Sr2SO (P4/mmm) was studied in DFT-PBEsol, where its volume per atom equals 22.3 Å^3/atom.

Within DFT-r2SCAN, hexagonal LiHgC<sub>12</sub> (P6/mmm, #191) (remark: doubtful: it relaxed to a cell whose proportions differ from the given one's by over 8%) is found to have a formation enthalpy of -0.09 eV per atom.

rhombohedral CrZrCN (R3m, #160) (under biaxial strain of -0.5% in the (0001) plane) was studied in DFT (LDA) (remark: not the ground state), where its calculated VBM–CBM gap equals 0.00 eV.

Within DFT-PBEsol, tetragonal Ta<sub>2</sub>NbRu<sub>3</sub> (P4/mmm, #123) is found to have a lowest q = 0 optical phonon frequency ν<sub>opt</sub> (minus sign if imaginary) of 67.65 cm⁻¹.

Within DFT (LDA), triclinic HfWGeSiO<sub>8</sub> (P-1, #2) is found to have a density of 8.194 g/cm³, a mean nearest-neighbour distance of 1.839 Å, a unit-cell edge length a of 4.589 Å, a unit-cell parameter b of 5.380 Å, a c-axis length of 5.386 Å and an average distance from the W site to its 6 nearest neighbors of 1.990 Å.

Within GW (G₀W₀@PBE), HfSnS4 (P-3m1) (-1.2% biaxial strain in the (0001) plane) is found to have a calculated VBM–CBM gap of 1.94 eV.

W3ReS8 (P-6m2, #187) (at 4.5 GPa) was studied in DFT-PBE, where its electronic density of states near the Fermi level (within about 0.4 eV) equals 0.254 states/eV per atom.

Within DFT-PBEsol, Te (C2/m) (at 4 GPa) is found to have a volume per atom of 27.3 Å^3/atom. Experimentally, Te (P3121) at ambient pressure has a volume of 33.94 Å³/atom (diffraction).